Crystal & Space group & Functional & Remark & Result & observed \\
\hline
K2PmDyS4 & P2/m & DFT-HSE06 & 4f levels left out & calculated direct gap E_g^dir 3.14 eV & - \\
Na5SnP3 & P21/c & DFT-HSE06 & - & calculated direct gap E_g^dir 1.74 eV; calculated E_g (with SOC) 1.74 eV; calculated minimum direct band gap with spin-orbit coupling 1.74 eV & - \\
KBaVS4 & P21/m & DFT-HSE06 & - & calculated direct gap E_g^dir 2.53 eV; calculated E_g (with SOC) 2.48 eV & - \\
Ba3Ta2Se9 & P21/c & DFT-HSE06 & - & calculated direct gap E_g^dir 1.92 eV; calculated E_g (with SOC) 1.89 eV; calculated minimum direct band gap with spin-orbit coupling 1.89 eV & band gap = 1.6 eV (monoclinic Ba3TM2Se9 type, powder, 298 K, UV-vis diffuse reflectance) \\
C8H3B2Br4MnO3 & P-1 & DFT-HSE06 & - & calculated direct gap E_g^dir 3.92 eV; calculated E_g (with SOC) 3.88 eV & - \\
C16H20CuN14 & P-1 & DFT-HSE06 & - & calculated direct gap E_g^dir 3.78 eV & - \\
Zr5Ti7O24 & P2 & DFT-HSE06 & - & calculated direct gap E_g^dir 4.53 eV; calculated E_g (with SOC) 4.52 eV & - \\
Li6CoFe(CO3)2(PO4)2 & Pm & DFT-HSE06 & - & calculated direct gap E_g^dir 3.41 eV & - \\
SrFeBP2O8(OH)2 & C2/c & DFT-HSE06 & - & calculated direct gap E_g^dir 3.92 eV & - \\
C12H8O3 & P-1 & DFT-HSE06 & - & calculated direct gap E_g^dir 3.51 eV; calculated E_g (with SOC) 3.50 eV & - \\
RhSbBr6 & C2 & DFT-HSE06 & - & calculated direct gap E_g^dir 2.07 eV; calculated E_g (with SOC) 1.81 eV; calculated minimum direct band gap with spin-orbit coupling 2.04 eV & - \\
Tl2CaPaS4 & P2/m & DFT-HSE06 & - & calculated direct gap E_g^dir 0.96 eV & - \\